[HSE06+D3] BeAlSiO4(OH) (P21/c): elastic constant C33 = 334 GPa, elastic constant C44 = 111 GPa, elastic constant C66 = 84.2 GPa
[HSE] Si2ON2 (Cmc21): elastic constant C33 = 338 GPa, elastic constant C44 = 143 GPa, elastic constant C66 = 79.8 GPa
[BEEF-vdW] lithium iodide (Fm-3m): elastic constant C33 = 32.9 GPa, elastic constant C44 = 15.3 GPa, elastic constant C66 = 15.3 GPa [experiment: C44 = 13.5 GPa (rock salt, single crystal)]
[r2SCAN+rVV10] AlB2-type titanium diboride: elastic constant C33 = 468 GPa, elastic constant C44 = 270 GPa, elastic constant C66 = 307 GPa [experiment: C33 = 440 GPa (hexagonal, single crystal, 298 K), C44 = 250 GPa (hexagonal, single crystal, 298 K), C66 = 299 GPa (single crystal, 300 K, rectangular parallelepiped resonance)]
[vdW-DF-cx] cadmium antimonide (Pbca): elastic constant C33 = 71.5 GPa, elastic constant C44 = 11.6 GPa, elastic constant C66 = 19.8 GPa
[rVV10] rock-salt NaBr (Fm-3m): elastic constant C33 = 50.1 GPa, elastic constant C44 = 9.8 GPa, elastic constant C66 = 9.8 GPa [experiment: C44 = 10.15 GPa (NaCl type, single crystal, 298 K, adiabatic)]
[GGA-PBEsol] A15 V3Ge (Pm-3n): elastic constant C33 = 252 GPa, elastic constant C44 = 56.6 GPa, elastic constant C66 = 56.6 GPa [experiment: C44 = 69.55 GPa (A15, single crystal, 298 K)]
[LAK] cubic hafnium(IV) nitride (I-43d): elastic constant C33 = 398 GPa, elastic constant C44 = 97.3 GPa, elastic constant C66 = 97.3 GPa